DFT results

Formula	Space group	System	observed	Method	Remark	Result
orthorhombic cadmium titanium oxide Cd<sub>2</sub>TiO<sub>4</sub>	Pbam	-	-	SevenNet-l3i5 (machine-learned potential)	-	cell volume per atom 12.4 Å^3/atom
Ta2Nb2As4SbP3	Cm	-1.5% biaxial strain in the (010) plane	-	DFT (PBEsol)	-	E(ε) − E(0) 8.981 meV per atom; average in-plane stress (σ<sub>xx</sub> + σ<sub>yy</sub>)/2 (tensile > 0) -5.435 GPa
trigonal RhCo intermetallic	P-3m1	-0.5% [11-20] uniaxial strain	-	DFT (PBE)	-	DOS near E<sub>F</sub> (about ±0.4 eV) 1.239 states/eV per atom; largest atomic spin magnetic moment 1.815 μB; E(ε) − E(0) 0.333 meV per atom; uniaxial stress (tension positive) -1.614 GPa
orthorhombic Si<sub>2</sub>GeO<sub>6</sub>	C222	under biaxial strain of -2% in the (001) plane	-	DFT-LDA	doubtful	direction-averaged hole mass m<sub>h</sub> (harmonic mean) 2.362 m0
Co4Ag3Al7	P3m1	-	-	SevenNet-l3i5 (machine-learned potential)	-	elastic tensor component C<sub>44</sub> 31.76 GPa; ν (Hill average) 0.375; polycrystalline longitudinal elastic wave velocity v<sub>l</sub> 5.294 km s⁻¹; aggregate shear-wave velocity V<sub>S</sub> 2.366 km s⁻¹; Debye temperature (elastic) 323.8 K
orthorhombic yttrium vanadium oxide YVO<sub>3</sub>	Imma	-	-	CHGNet 0.3.0 (machine-learned potential)	-	lowest zone-centre optic mode frequency (negative when imaginary) -46.94 cm⁻¹
LaPd2As2	I4/mmm	+4.5% biaxial strain in the (001) plane	-	r2SCAN meta-GGA	-	lattice parameter a 4.524 Å; lattice parameter c 9.923 Å; density 8.203 g/cm^3; nearest-neighbor distance averaged over all atoms 2.701 Å; distance from arsenic to the closest atom in its first coordination shell 2.500 Å; longest As bond length in the first coordination shell 2.575 Å
hexagonal zinc sulfide ZnS	P6<sub>3</sub>mc	under biaxial strain of +2% in the (0001) plane	unstrained ZnS (8-layer polytype, P63mc): volume 19.71 Å³/atom (diffraction)	DFT (PBEsol)	-	cell volume per atom 19.8 Å^3/atom
BaLaInO4	I4mm	-	-	DFT (PBE)	-	computed bandgap energy 2.87 eV
hexagonal hafnium zirconium nitride HfZrN<sub>2</sub>	P-6m2	-	-	WC	doubtful	avg. Fermi velocity v<sub>F</sub> 4.692 10⁵ m/s
zinc-blende SnGe	-	-	-	DFT (PBE)	doubtful: it includes the strain energy of another functional's geometry	heat of formation 0.04 eV/atom
monoclinic copper chromium oxide CuCrO<sub>2</sub>	C2/m	under biaxial strain of -1% in the (001) plane	-	mBJ	-	magnetic moment 0.00 μ_B/atom